Crystal; Space group; Case; experiment; Method; Remark; Result
SrCu3AuSb2; R3m; -; -; PBEsol; -; average volume per atom 19.7 A^3/atom
Rh2O3; R-3c; +0.8% biaxial strain in the (0001) plane; unstrained Rh2O3 (Rh2O3-I, corundum, R-3c): optical gap = 1.22 eV (indirect, weak transition near 830 nm, reflectance); PBEsol; -; theoretical VBM–CBM gap 0.43 eV
ordered CuIn0.5Al0.5O2; C2/m; -; -; PBEsol; -; lowest optical phonon frequency at Γ (imaginary shown as negative) 105.1 cm^-1
Co4GePt; P-6m2; -; -; PBE; -; total magnetic moment per atom 0.96 Bohr magnetons per atom
MoVN2; P4/mmm; at 10 GPa; -; PBEsol; -; mean magnitude of the group velocity on the Fermi surface 4.581 10⁵ m/s
La2LuInO6; R3; -; -; PBE; -; me* 0.47 m_0
MoSSe; -; 2D form; -; PBE; -; mean in-plane stiffness (2D Young's modulus) 113.4 N/m
antimonselite (Sb2Se3); -; +3% biaxial strain in the (100) plane; unstrained Sb2Se3 (Pnma): electron mass = 2.2 m_e; r²SCAN+D3(BJ); -; me* 0.32 m_0
Na2VAlO4; C2/m; spins alternating (110) planes; -; PBE; -; "density of states N(E) averaged over approximately EF ± 0.4 eV 0.375 states/eV per atom; maximum local spin moment 1.388 μ_B; energy relative to the ferromagnetically initialized configuration 109.7 meV per V atom"
TaNbO5; P2/m; -; -; PBEsol; -; me* 1.32 m_0
ZrGeSi2O8; C2; -3% biaxial strain in the (100) plane; -; GLLB-SC; -; mh* (harmonic average over directions) 3.475 m_0
B27 FeB; -; -; volume = 8.23 Å³/atom (300 K, diffraction); PET-OMat-S (machine-learned potential); -; average volume per atom 8.0 A^3/atom
CdZn2SeTe2; Cm; -1.2% biaxial strain in the (010) plane; -; PBEsol; -; me* 0.08 m_0
MgPtAgGa; F-43m; at 8 GPa; -; TPSS; -; theoretical VBM–CBM gap 0.00 eV
ordered In0.5Ga0.5Te; I222; -; -; GW (G₀W₀@PBEsol); doubtful: the step to a band edge, which was taken from another method's bands, may not hold here; theoretical VBM–CBM gap 0.46 eV
Fe2AsBr; P3m1; at 4 GPa; -; LDA; -; total magnetic moment per atom 0.01 Bohr magnetons per atom
WP2; C2/m; -; volume = 14.60 Å³/atom (diffraction); PBEsol; -; average volume per atom 14.4 A^3/atom
MnFePt6; P4/mmm; -; -; PET-OMat-S (machine-learned potential); -; average volume per atom 15.0 A^3/atom
CrNiSiO5; C2/c; -; -; PBE+U; -; average volume per atom 11.1 A^3/atom
InSn3; Fm-3m; +0.8% uniaxial strain along [111]; -; r²SCAN; -; "density of states N(E) averaged over approximately EF ± 0.2 eV 0.573 states/eV per atom; ΔE vs. the undeformed cell 0.198 meV/atom; σ (uniaxial, tension positive) -0.052 GPa"
ZrTa; Cmmm; -; -; PBE; -; "density of states N(E) averaged over approximately EF ± 0.2 eV 1.646 states/eV per atom; mean magnitude of the group velocity on the Fermi surface 4.241 10⁵ m/s"
Ru9Rh; P-6m2; -3% biaxial strain in the (0001) plane; -; r²SCAN; -; average volume per atom 13.0 A^3/atom
Nb2W2Mo; I4/mmm; +4.5% biaxial strain in the (001) plane; -; LDA; -; average volume per atom 16.9 A^3/atom
ordered Sn0.5Ge0.5Te; Pm; -; -; PET-OMat-S (machine-learned potential); -; average volume per atom 31.3 A^3/atom